Calculated properties

Formula; Symmetry; Case; experiment; Method; Remark; Result
Sn3Hg2PbS6; #162; -; -; PBEsol; -; "isotropic aggregate VS 1.585 km s⁻¹; Debye characteristic temperature from elastic data 185.5 K"
Pd2AuSn2; #156; -; -; r²SCAN; -; calculated band gap 0.00 eV
K4CdP2; #166; -; -; PBEsol; -; mean atomic volume 35.1 Å^3/atom
ordered Na1.5Li0.5Te; #115; -; -; BLYP; -; mean atomic volume 31.6 Å^3/atom
Pb4S6SeTe; #160; -; -; PBEsol; -; E_f -0.13 eV/atom
Sc4TiC4; #87; -; -; HSE06; -; density of states within about 0.2 eV of the Fermi energy 0.473 states/eV per atom
HfSnS4; C2/m; -; -; HSE06+D3(BJ); -; calculated band gap 0.76 eV
Ta2PtAl3; #156; -; -; HSE06; -; density of states within about 0.2 eV of the Fermi energy 0.557 states/eV per atom
Cu2SiS3; #36; -; a = 3.684, c = 6.004 Å (high-temperature form, 298 K, on the paper's own axes), density = 3.81 g/cm³ (high-temperature form); r²SCAN; -; "cell parameter a 10.91 Å; b lattice parameter 6.353 Å; lattice constant c 6.042 Å; ρ_calc 3.987 g cm⁻³; mean NN distance 2.172 Å; avg. distance from Si to its 4 NNs 2.161 Å"
PbGe2Si5; I-42m; -; -; GLLB-SC; -; hole effective mass (harmonic mean over directions) 0.162 m₀
γ′-TaCo3; -; +1.6% biaxial strain in the (111) plane; unstrained TaCo3 (Pm-3m): volume = 12.36 Å³/atom (diffraction); PET-MAD-S 1.6 (machine-learned potential); -; mean atomic volume 12.0 Å^3/atom
carobbiite (potassium fluoride); -; -; volume = 19.11 Å³/atom (diffraction); PBEsol; -; mean atomic volume 18.7 Å^3/atom
Ca2BiBr; R-3m; +1% uniaxial strain along [0001]; -; r²SCAN+SOC; -; calculated band gap 0.55 eV
copper trifluoride; #12; -1.6% biaxial strain in the (001) plane; -; rVV10; without LO-TO splitting; top zone-centre optical mode 480 cm-1
TiCuB; Cmcm; -0.75% biaxial strain in the (001) plane; -; MACE-MPA-0 (machine-learned potential); -; mean atomic volume 10.8 Å^3/atom
CaYGaSi; Amm2; -; -; optB86b-vdW; -; E_f -0.67 eV/atom
Ta2CuAl; #139; -; -; AM05; doubtful: it includes the strain energy of another functional's geometry; E_f -0.09 eV/atom
Ba2AlInO5; #42; -; -; PBEsol+D3(BJ); -; "mean high-frequency relative permittivity 4.313; directionally averaged long-wavelength refractive index 2.077"
NiPt; #166; -; NiPt (disordered, Fm-3m): saturation moment per atom = 0.25 μB (disordered, vibrating sample magnetometer); PBEsol; -; net spin moment 0.49 μB per atom
Mg3Mn2HgSe6; #156; on the lattice of Mg3Mn2HgS6; -; r²SCAN; without LO-TO splitting; top zone-centre optical mode 370 cm-1
Ti2Ge; #139; -; -; PBEsol; -; "density of states within about 0.2 eV of the Fermi energy 0.682 states/eV per atom; Fermi velocity averaged over the Fermi surface 2.263 10⁵ m/s; intraband plasma frequency ωp (isotropic average) 2.577 eV; basal-plane Drude plasma energy ħω_p 2.208 eV; Drude ħω_p (c-axis component) 3.189 eV; mean ρ0 × λ over crystal directions 21.71 10⁻¹⁶ Ω m²"
Ca4ZnCuO6; #12; -; -; PBEsol; -; E_f -2.31 eV/atom
In2Ga5N4As3; #8; -; -; r²SCAN; -; "ρ_calc 6.096 g cm⁻³; mean NN distance 2.096 Å; cell parameter a 15.70 Å; b lattice parameter 3.604 Å; lattice constant c 8.884 Å; angle β between the conventional lattice vectors a and c 111.4 °"
BaAuSn3; #107; -; -; r²SCAN; -; density of states within about 0.2 eV of the Fermi energy 0.243 states/eV per atom